crystal  space group  system  theory  remark  result  observed
tetragonal NiRuSi4  P4/mmm, No. 123  -  PET-OMat-S (machine-learned potential)  -  incompressibility 152 GPa  -
tetragonal CdHg2Te4Zn  I-4, No. 82  substitutional Ga on the Cd site (Ga_Cd), 1/4 substitution  PET-OMAD-S (machine-learned potential)  -  substitution energy E_sub 0.27 eV  -
tetragonal Co3NiSi8  I4/mmm, No. 139  neutral Co vacancy (V_Co) (site 2 of 2), 24-atom supercell, elemental reference states  DFT (LDA)  -  energy of formation 2.95 eV  -
rhombohedral BiSSbTe2  R3m, No. 160  substitutional Pb on the Sb site (Pb_Sb), 1/7 substitution  DFT (LDA)  doubtful: it includes the strain energy of another functional's geometry  substitution energy E_sub 0.03 eV  -
L12 ScIn3  Pm-3m  (111) surface, 7.7 Å film  DFT-PBE  -  work function 4.02 eV  -
hexagonal ILiO3  -  -  DFT-PBE  -  cell parameter a 5.521 Å; lattice parameter c 5.279 Å; mass density 4.333 g/cm^3; mean NN distance 1.886 Å; mean bond length at the Li site for 6-fold coordination 2.142 Å  a = 5.482, c = 5.171 Å (α, 298 K), density 4.5 g/cm³ (point group 6)
rhombohedral CHfNNb  R3m, No. 160  -  DFT-PBE  -  cell parameter a 3.194 Å; lattice parameter c 15.74 Å; mass density 10.66 g/cm^3; mean NN distance 2.247 Å; minimum interatomic distance 2.224 Å  -
monoclinic F6SnZr  P2/c, No. 13  isolated sheet, 1 layer thick  rev-vdW-DF2  -  mean NN distance 2.075 Å; geometric thickness (center to center of the outermost atoms) 4.421 Å; cell parameter a 6.607 Å; lattice constant b 7.084 Å  -
NbIr3  Pm-3m  (111) surface, 6.8 Å film  PET-OMAD-S (machine-learned potential)  -  γ_surf 2.69 J m⁻²  -
HfSTe  -  isolated sheet  revPBE  -  work function 4.81 eV  -
4H(b)-Se2Ta  -  -  PBE+D3(BJ)  -  cell parameter a 3.430 Å; lattice parameter c 24.61 Å; mass density 8.979 g/cm^3; mean NN distance 2.595 Å; mean interlayer spacing ⟨d⟩ 6.152 Å  a = 3.46, c = 25.18 Å (4H(b)); Se2Ta (α): density 8.6 g/cm³
matlockite (ClFPb)  P4/nmm, No. 129  -  PBE+SOC  -  mean atomic volume 21.1 Å^3/atom  volume 20.32 Å³/atom (diffraction)